DFT results

* hexagonal Mn$_{3}$Ni$_{3}$BiP$_{2}$ in P$\bar{6}$: SevenNet-l3i5 (machine-learned potential) B$_{0}$ 105 GPa
* monoclinic IrNiGeSi in Pm: MACE-MPA-0 (machine-learned potential) B$_{0}$ 170 GPa
* orthorhombic Pb$_{2}$GeSiO$_{8}$ in Cmm2: DFT (PBEsol) B$_{0}$ 178 GPa
* monoclinic ZrTa$_{2}$Nb$_{3}$N$_{6}$ in Cm: PET-MAD-S 1.6 (machine-learned potential) B$_{0}$ 243 GPa
* rock-salt YSb in Fm-3m: RPBE B$_{0}$ 57 GPa [experiment: bulk modulus 58 GPa]
* monoclinic ordered InP$_{0.125}$As$_{0.875}$ in Pm: PET-OMAD-S (machine-learned potential) B$_{0}$ 55 GPa
* monoclinic CuSn$_{5}$O$_{6}$ in Cm: MACE-MPA-0 (machine-learned potential) B$_{0}$ 28 GPa
* Cd4SnSiO8 in P2/m: MACE-MPA-0 (machine-learned potential) B$_{0}$ 139 GPa
* PbRuO3 in Pm-3m: DFT (PBEsol) B$_{0}$ 190 GPa [experiment: PbRuO3 (orthorhombic perovskite Pbnm, Pnma): bulk modulus 189.8 GPa (powder, 300 K, synchrotron XRD in diamond anvil cell)]
* orthorhombic Cd$_{2}$Hg$_{2}$SeTe$_{3}$ in Pmm2: Stillinger-Weber (force field) B$_{0}$ 45 GPa
* Hf3TiB4 in Cmmm: MACE-MPA-0 (machine-learned potential) B$_{0}$ 183 GPa
* VMn in Pm-3m: vdW-DF-cx B$_{0}$ 279 GPa
* B2 AuMn: rVV10 (remark: not the ground state) B$_{0}$ 112 GPa
* trigonal TaWCrN$_{3}$ in P3m1: MACE-MPA-0 (machine-learned potential) B$_{0}$ 287 GPa
* LuIn3 in Pm-3m, on the lattice of LaIn3: DFT (PBEsol) B$_{0}$ 33 GPa
* trigonal InGa$_{3}$Se$_{3}$S in P3m1: PET-MAD-S 1.6+D3(BJ) (machine-learned potential) B$_{0}$ 33 GPa
* tetragonal Mg$_{6}$InSn in P4/mmm: SevenNet-0 (machine-learned potential) B$_{0}$ 38 GPa
* SrSi2 in P4332: DFT (PBE) B$_{0}$ 58 GPa [experiment: bulk modulus 50.3 GPa (SrSi2 type)]
* cubic PbGe in F$\bar{4}$3m, on the lattice of SnGe: DFT (PBE) B$_{0}$ 57 GPa
* SnSi3 in P3m1: DFT (PBE) B$_{0}$ 68 GPa
* monoclinic W$_{2}$MoCrC$_{4}$ in Cm: PET-OMat-S (machine-learned potential) B$_{0}$ 344 GPa
* cubic cesium manganese trifluoride in Pm$\bar{3}$m: MACE-MPA-0 (machine-learned potential) (remark: not the ground state) B$_{0}$ 54 GPa
* Li in Fm-3m: DFT (PBEsol) B$_{0}$ 14 GPa [experiment: Li (bcc, Im-3m): bulk modulus 12.1 GPa (single crystal, from stiffness constants)]
* tetragonal ordered AlP$_{0.5}$Sb$_{0.5}$ in P4/mmm: r2SCAN meta-GGA B$_{0}$ 81 GPa
* tetragonal Pb$_{2}$CGe in P$\bar{4}$m2: PET-OMAD-S (machine-learned potential) B$_{0}$ 58 GPa
* tetragonal Co$_{3}$Pt$_{2}$Ni$_{3}$ in P4mm: PET-OMat-S (machine-learned potential) B$_{0}$ 161 GPa
* trigonal In$_{8}$P$_{3}$As$_{2}$Sb$_{3}$ in P3m1: PET-MAD-S 1.6 (machine-learned potential) B$_{0}$ 53 GPa
* cubic germanium monotelluride: DFT (PBE) B$_{0}$ 48 GPa [experiment: GeTe (R3m): bulk modulus 49.9 GPa]
* rhombohedral rubidium germanium triiodide: DFT-LDA B$_{0}$ 17 GPa
* zinc-blende cadmium(II) sulfide: PET-OMat-S+D3(BJ) (machine-learned potential) B$_{0}$ 58 GPa [experiment: CdS (P63mc): bulk modulus 62 GPa]
* orthorhombic SrMnTiSe$_{4}$ in Imma: PET-OMat-S (machine-learned potential) B$_{0}$ 46 GPa
* Sc2MnFeSi2 in P-4m2: SevenNet-l3i5 (machine-learned potential) B$_{0}$ 115 GPa